Simulation summary

According to DFT (r2SCAN), orthorhombic InGa3SbAs3 in Amm2, orthorhombic (at 2 GPa) has an average volume per atom of 25 A^3/atom.

At the hybrid DFT (HSE06) level, tetragonal TiAu2Cu in P4/mmm, tetragonal shows an average volume per atom of 16 A^3/atom.

At the DFT-PBEsol level, TiSi3C4 in Amm2 (+2.25% uniaxial strain along [010]) shows an average volume per atom of 11 A^3/atom.

At the DFT-PBEsol level, triclinic BaAg2GeSSe3 in P1, triclinic shows an average volume per atom of 25 A^3/atom.

At the DFT-PBEsol level, orthorhombic Ba3SSe2 in Immm, orthorhombic shows an average volume per atom of 34 A^3/atom.

At the r2SCAN+rVV10 level, trigonal RaPbSO6 in P312, trigonal shows an average volume per atom of 15 A^3/atom.

When unstrained CaPdF6 (R-3) is measured, the volume is 14.18 Å³/atom (diffraction). According to DFT (LDA), CaPdF6 in Fm-3m (+3% biaxial strain in the (111) plane) has an average volume per atom of 17 A^3/atom.

According to hybrid DFT (HSE06), orthorhombic MgCd3STe3 in Amm2, orthorhombic has an average volume per atom of 32 A^3/atom.

According to SevenNet-0 (machine-learned potential), cubic Ca2AgCd in Fm-3m, cubic has an average volume per atom of 27 A^3/atom.

In the lab, Al2SiO5 (Pnnm) shows a volume of 10.70 Å³/atom (298 K, diffraction). According to SevenNet-0 (machine-learned potential), andalusite (Al2SiO5) has an average volume per atom of 11 A^3/atom.

At the DFT-PBEsol level, rhombohedral ThCdNAs in R-3m, rhombohedral (+1.5% uniaxial deformation along [11-20]) shows an average volume per atom of 20 A^3/atom.

According to PET-OMat-S (machine-learned potential), Ca2RuGa3 in R-3m has an average volume per atom of 19 A^3/atom.